Calculated properties

DFT-r2SCAN gives CuPt-ordered In2PAs in R3m a calculated widest gap near the Fermi level of 0.475 eV and a calculated gap between filled and empty levels of 0.475 eV.
DFT-PBEsol predicts that Zr2TiGeO8 in Imm2 has a calculated widest gap near the Fermi level of 2.091 eV and a calculated gap between filled and empty levels of 2.091 eV.
DFT-r2SCAN gives silicon incorporated on the phosphorus sublattice in MgSnP2O8 in C2/m (1 in every 6 substituted) a calculated widest gap near the Fermi level of 3.049 eV and a calculated gap between filled and empty levels of 0.836 eV.
TASK gives chalcopyrite cadmium tin diphosphide in I-42d a calculated widest gap near the Fermi level of 1.385 eV and a calculated gap between filled and empty levels of 1.385 eV. In the lab, CdSnP2 (I-42d) shows a band gap of 1.23 eV (77 K, direct, A transition, photoluminescence).
TASK predicts that neutral interstitial indium in In2AlAs3 in P63mc (36 atoms per supercell) has a calculated widest gap near the Fermi level of 0.846 eV and a calculated gap between filled and empty levels of 0.000 eV.
mBEEF gives bismuth incorporated on the selenium sublattice (site 2 of 3) in monoclinic digallium triselenide (1 in every 30 substituted) a calculated widest gap near the Fermi level of 1.134 eV and a calculated gap between filled and empty levels of 0.000 eV. Measurements on undoped Ga2Se3 (Cc) find a band gap of 2.28 eV (optical absorption edge).
HSE06+D3(BJ) gives lead incorporated on the tin sublattice (site 2 of 5) in Sn7ZnO8 in Amm2 (1 in every 14 substituted) a calculated widest gap near the Fermi level of 1.245 eV and a calculated gap between filled and empty levels of 1.245 eV.
r2SCANh gives Al5P2Sb3 in I-4m2 a calculated widest gap near the Fermi level of 1.443 eV and a calculated gap between filled and empty levels of 1.443 eV.
DFT-HSE06 gives In substituting for Hg (site 3 of 3) in Cd4Hg3ZnS8 in Pm (16.7% In) a calculated widest gap near the Fermi level of 1.286 eV and a calculated gap between filled and empty levels of 0.000 eV.
WC predicts that bromine incorporated on the selenium sublattice in Ba5Bi2OSe in P4/mmm (1 in every 4 substituted) has a calculated widest gap near the Fermi level of 0.541 eV and a calculated gap between filled and empty levels of 0.000 eV.
GW (G₀W₀@PBEsol) predicts that Na2GeO3 in Cm has a calculated widest gap near the Fermi level of 5.552 eV and a calculated gap between filled and empty levels of 5.552 eV.
r2SCAN0 gives a neutral oxygen vacancy (site 1 of 3) in Mn4SnO8 in C2/m (26 atoms per supercell) (remark: not the ground state) a calculated widest gap near the Fermi level of 2.791 eV, a calculated gap between filled and empty levels of 2.791 eV, a net spin moment of the cell of 32 μB and a largest spin moment on one atom of 3.624 μB.
r2SCAN-L predicts that Cs5HF4 in I4/m has a calculated widest gap near the Fermi level of 3.468 eV and a calculated gap between filled and empty levels of 3.468 eV.
DFT-HSE06 predicts that a neutral copper antisite on the indium site in CuInS2 (copper indium disulfide) in R3m (28 atoms per supercell) has a calculated widest gap near the Fermi level of 0.441 eV and a calculated gap between filled and empty levels of 0.000 eV. When undoped CuInS2 (chalcopyrite, I-42d) is measured, the band gap is 1.55 eV.
DFT-HSE06 gives Sn substituting for Cd in MgCdZn2O4 in R3m (1 in 4) a calculated widest gap near the Fermi level of 1.584 eV and a calculated gap between filled and empty levels of 1.584 eV.
r2SCANh predicts that Pb substituting for Tl in NaTlO in Pmmn (1 in 8) has a calculated widest gap near the Fermi level of 0.840 eV, a calculated gap between filled and empty levels of 0.212 eV, a net spin moment of the cell of 1 μB and a largest spin moment on one atom of 0.061 μB.
DD-r2SCANH gives mercury incorporated on the cadmium sublattice in Cu2CdSiS4 in Pmn21 (1 in every 4 substituted) a calculated widest gap near the Fermi level of 2.214 eV and a calculated gap between filled and empty levels of 2.214 eV. Experiment gives undoped Cu2CdSiS4 (Pmn21) an optical gap of 2.52 eV (at an unstated temperature, by diffuse reflectance spectroscopy).
DFT-HSE06 predicts that neutral interstitial oxygen in LiLaC2O6 in C2/c (40 atoms per supercell) has a calculated widest gap near the Fermi level of 6.500 eV and a calculated gap between filled and empty levels of 6.500 eV.
DFT-r2SCAN predicts that gallium incorporated on the cadmium sublattice in MgCdHg2Te4 in P-42m (1 in every 4 substituted) has a calculated widest gap near the Fermi level of 0.549 eV and a calculated gap between filled and empty levels of 0.000 eV.
TM predicts that rhodium incorporated on the gallium sublattice (site 1 of 2) in 2H epsilon-gallium(II) selenide (1 in every 16 substituted) has a calculated widest gap near the Fermi level of 0.233 eV and a calculated gap between filled and empty levels of 0.000 eV. In the lab, undoped GaSe (layered hexagonal, P-6m2) shows a band gap of 2.12 eV (77 K).
vdW-DF-cx gives In substituting for Pb in Pb2Bi2Se5 in P-3m1 (1 in 8) a calculated widest gap near the Fermi level of 0.407 eV and a calculated gap between filled and empty levels of 0.000 eV.
DFT-r2SCAN predicts that HgZn5S6 in P3m1 has a calculated widest gap near the Fermi level of 1.369 eV and a calculated gap between filled and empty levels of 1.369 eV.
DFT-HSE06 predicts that a neutral O vacancy (site 2 of 5) in Sc2AlNbO7 in Cm (33-atom cell) has a calculated widest gap near the Fermi level of 3.389 eV and a calculated gap between filled and empty levels of 2.305 eV.
PBEsol+SOC gives gold incorporated on the phosphorus sublattice in Mg2PN3 in Cmc21 (dopant: Au, 16.7%) (remark: doubtful: the moment doesn't fit the electron count, so bands are partly filled on this k-mesh) a calculated widest gap near the Fermi level of 2.348 eV and a calculated gap between filled and empty levels of 0.052 eV. In experiments on undoped Mg2PN3 (Cmc21), the band gap is 5.0 eV (powder, diffuse reflectance).
RS-DDH predicts that Li2In2STe3 in C2 has a calculated widest gap near the Fermi level of 2.459 eV and a calculated gap between filled and empty levels of 2.459 eV.
vdW-DF2 gives TaCl4 in C2/m a calculated widest gap near the Fermi level of 1.151 eV and a calculated gap between filled and empty levels of 1.151 eV.
DFT-HSE06 predicts that indium incorporated on the cadmium sublattice (site 4 of 5) in Cd5ZnSTe5 in P3m1 (1 in every 15 substituted) has a calculated widest gap near the Fermi level of 0.458 eV and a calculated gap between filled and empty levels of 0.000 eV.
BEEF-vdW gives Hf2Zr2SnS10 in P-1 a calculated widest gap near the Fermi level of 0.837 eV and a calculated gap between filled and empty levels of 0.837 eV.
DD-r2SCANH gives a neutral barium vacancy (site 2 of 2) in Ba3HfTi2O9 in P-3m1 (30 atoms per supercell) (remark: doubtful: a hybrid seldom loses a moment, so this one has probably kept a false state from its start) a calculated widest gap near the Fermi level of 3.189 eV, a calculated gap between filled and empty levels of 0.000 eV, a net spin moment of the cell of 0.000 μB and a largest spin moment on one atom of 0.182 μB.
DFT (LDA) gives Ba2SrSeO6 in Fm-3m a calculated widest gap near the Fermi level of 2.965 eV and a calculated gap between filled and empty levels of 2.965 eV.
DFT-HSE06 gives lead incorporated on the silver sublattice in Cs3KAg2Sb2 in Pm (1 in every 8 substituted) (remark: doubtful) a calculated widest gap near the Fermi level of 0.707 eV.
evGW0@r2SCAN gives diamond-cubic Ge in Fd-3m (remark: doubtful: the k-points may have missed a band edge, or a crossing of bands) a calculated widest gap near the Fermi level of 0.931 eV and a calculated gap between filled and empty levels of 0.931 eV.